DFT results

Measurements on MgGeN2 (Pna21) find a band gap of 4.28 eV (film, optical transmittance). MgGeN2 (space group P21/c) (-2% biaxial strain in the (010) plane) was studied in HSE06, where its calculated E_g equals 3.82 eV. GeSSe (space group P1, no. 1) was studied in PBE+D3(BJ), where its calculated E_g equals 1.46 eV. Within SCAN, WNbCrN₃ (space group R32, no. 155) is found to have a calculated E_g of 0.00 eV. Mg₂CdZnS₄ (space group Pm, no. 6) (+2.25% biaxial strain in the (010) plane) was studied in HSE06@PBE, where its calculated E_g equals 2.92 eV. In the lab, CdSe (P63mc) shows a band gap of 1.7 eV (bulk). hexagonal cadmium selenide was studied in HSE06, where its calculated E_g equals 1.64 eV. HfTa (space group R3̄m, no. 166) (on the lattice of TiTa) was studied in PBEsol, where its calculated E_g equals 0.00 eV. Within SCAN, CuFe (space group P6̄m2, no. 187) (on the lattice of NiFe) is found to have a calculated E_g of 0.00 eV. Experimentally, unstrained Ga2S3 (Cc) has a band gap of 2.8 eV. Within PBE+D3(BJ), gallium(III) sulfide (space group P3̄m1, no. 164) (on the lattice of In2S3) is found to have a calculated E_g of 0.00 eV. In the lab, MgZn2O3 (alloy, P63mc) shows a band gap of 3.99 eV (film, optical transmission). Within LDA, MgZn₂O₃ (space group C2/m, no. 12) (+0.8% uniaxial strain along [100]) is found to have a calculated E_g of 1.73 eV. Within TPSS, ScInAl₂N₄ (space group Aem2, no. 39) is found to have a calculated E_g of 2.19 eV. As measured, ScNbO4 (monoclinic wolframite-type, P2/c) has a band gap of 4.8 eV (powder, UV-vis diffuse reflectance). Within HSE03, scandium niobate (space group P4̄m2, no. 115) is found to have a calculated E_g of 3.09 eV. Measurements on CdIn2Se4 (phase not stated) find a band gap of 1.55 eV (298 K). spinel cadmium indium selenide was studied in HSE06 (remark: doubtful: the step to a band edge, which was taken from another method's bands, may not hold here), where its calculated E_g equals 0.95 eV. Sr₂HfSnO₆ (space group P4/mmm, no. 123) was studied in PBEsol, where its calculated E_g equals 2.75 eV. A sheet of CdSnBr6 (on the lattice of ZnSnBr6) was studied in LDA+U, where its calculated E_g equals 1.88 eV. TlAlF4 (space group P4/mmm) (+3% uniaxial strain along [001], other dimensions held) was studied in HSE06@PBE, where its calculated E_g equals 5.43 eV. Within r2SCAN+D3(BJ), Al₃P₂As (space group P3m1, no. 156) is found to have a calculated E_g of 1.68 eV. Experimentally, CaS (Fm-3m) at ambient pressure has a band gap of 4.4 eV. Within WC, rock-salt calcium sulfide (space group Fm3̄m, no. 225) (at 0.5 GPa) is found to have a calculated E_g of 2.62 eV. Within PBE+D3(BJ), HfSSe (space group P3m1, no. 156) (+1% biaxial strain in the (0001) plane) is found to have a calculated E_g of 0.69 eV. Within PBE, GaBNSb (space group R3m, no. 160) is found to have a calculated E_g of 0.00 eV. La2InPbSi2 (space group Imm2) was studied in rSCAN, where its calculated E_g equals 0.00 eV. BiSbSTe₂ (space group Pm, no. 6) (+1.5% biaxial strain in the (001) plane) was studied in PBE (remark: doubtful: the gap is so narrow that the bands may be crossed or inverted), where its calculated E_g equals 0.12 eV. AlBAs2 (space group R3m) was studied in PBE+D3(BJ), where its calculated E_g equals 0.54 eV. Within PBEsol+U, cubic perovskite CaMoO₃ (on the lattice of SrMoO3) is found to have a calculated E_g of 0.00 eV. Experimentally, unstrained WS2 (2H, P63/mmc) has a band gap of 1.35 eV (single crystal, 300 K, indirect, optical absorption). Within HSE06, tungsten disulfide (space group P6₃/mmc, no. 194) (+3% biaxial strain in the (0001) plane, other dimensions held) is found to have a calculated E_g of 1.16 eV. Within MS2, LiBeAs (space group P4/nmm, no. 129) is found to have a calculated E_g of 1.29 eV. IrPt2NiSi4 (space group Pm) (-0.75% biaxial strain in the (100) plane) was studied in PBE, where its calculated E_g equals 0.00 eV. Within PBEsol0, ScInGaN₃ (space group C2/c, no. 15) is found to have a calculated E_g of 3.28 eV. As measured, ScN (rock salt, Fm-3m) has a band gap of 1.2 eV (ARPES). Within PBE0, h-scandium nitride (space group P6₃/mmc, no. 194) (started as wurtzite) is found to have a calculated E_g of 2.23 eV. Within rev-vdW-DF2+U, Cu₂InAlO₄ (space group P3̄m1, no. 164) is found to have a calculated E_g of 0.94 eV. Measurements on MgSiN2 (Pna21) find a band gap of 5.6 eV (X-ray emission and absorption). Within LDA, magnesium silicon nitride (space group R3m, no. 160) is found to have a calculated E_g of 1.56 eV. Cu₅AuSn₂ (space group Amm2, no. 38) was studied in PW91, where its calculated E_g equals 0.00 eV. Within revPBE, TaNbW2O8 (space group Pm) is found to have a calculated E_g of 0.00 eV.